Calculated properties

With GGA-PBE, we obtain for a (010) slab of orthorhombic CuSc (space group Cmcm, orthorhombic) (14.8 Å thick) a WF of 3.43 eV.
Calculations on a (0001) slab of rhombohedral Mn₃Fe₄ (space group R3̄m, rhombohedral) (11.2 Å thick) with optB86b-vdW (remark: doubtful) yield a net magnetic moment μ of 0.99 μB per atom.
With GGA-PBEsol, we obtain for Sn substituting for Mo (site 1 of 2) in TaMoN2 (space group P-3m1) (1 in 8) (remark: doubtful: it includes the strain energy of another functional's geometry) an energy of substitution of 4.37 eV.
With r²SCAN, we obtain for P substituting for S (site 2 of 2) in Mg5S4Se (space group I-4m2) (12.5% P) a theoretical largest energy gap near the Fermi level of 2.976 eV and a theoretical occupied-unoccupied gap of 0.000 eV.
Calculations on monoclinic Cs₄Pb₄Br₁₁Cl (space group Pm, monoclinic) with GGA-PBEsol yield a ρ_calc of 5.190 g/cm^3, a mean nearest-neighbour (NN) spacing of 3.076 Å, a lattice constant a of 9.655 Å, a unit-cell parameter b of 4.539 Å, a c-axis lattice parameter of 16.61 Å and a conventional-cell β of 90.10 degrees.
Calculations on a two-dimensional crystal of SnPb₃S₂Se₂ with HSE (remark: doubtful: it includes the strain energy of another functional's geometry) yield a ΔE_mix vs. isostructural 2D Sn₂SSe and 2D Pb₂SSe of 1.135 meV atom⁻¹.
With HSE06@PBE, we obtain for a (112̄0) slab of rhombohedral GaAlP₂ (space group R3m, rhombohedral) (5.8 Å thick) a valence band maximum below the vacuum level of 6.00 eV.
With GGA-PBE, we obtain for a (111)-oriented slab of MgCd₃ (ca. 10 Å thick, outermost cadmium exchanged for indium) a theoretical bandgap energy of 0.00 eV.
Calculations on trigonal ZrMo₂O₈ (space group P3̄m1, trigonal) with r²SCAN+rVV10 (remark: doubtful: it includes the strain energy of another functional's geometry) yield a formation energy per atom of -2.58 eV atom⁻¹.
Calculations on a (100)-oriented slab of AgAl₃ (approx. thickness: 10 Å, orientation: {111} (parent cubic basis)) with DFT-LDA yield a density of states N(E) averaged over approximately EF ± 0.2 eV of 0.343 states/eV per atom.
Calculations on a two-dimensional crystal of WMoS₄ with HSE (remark: doubtful: the step to a band edge, which was taken from another method's bands, may not hold here) yield an EA of 5.90 eV.
With revPBE, we obtain for Fe_Co in B20 CoSi (Fe doping level: 25%) a net spin magnetic moment per cell of 0.985 Bohr magnetons and a largest atomic spin magnetic moment of 0.440 Bohr magnetons.
Calculations on trigonal SrZn₂Sb₂ (space group P3̄m1, trigonal) with GGA-PBE yield a lattice constant a of 4.568 Å and a c-axis lattice parameter of 7.738 Å. As measured, it has a = 4.5, c = 7.716 Å (diffraction).
With PBE+D3(BJ), we obtain for trigonal GaAlTe₂ (space group P3m1, trigonal) a bulk modulus K of 26 GPa.
With GGA-PBE, we obtain for neutral V_In (next to 1 As and 3 P) in rhombohedral In₂PAs (space group R3m, rhombohedral) (28-atom cell, chemical potentials of the pure elements) a ΔEf of 3.98 eV.
Calculations on α-quartz SiO2 (space group P3221) with r²SCAN (remark: doubtful: it includes the strain energy of another functional's geometry) yield a formation energy per atom of -3.05 eV atom⁻¹. When it is measured, the formation enthalpy is -910.9 kJ/mol (298 K, Kubaschewski thermochemical tables).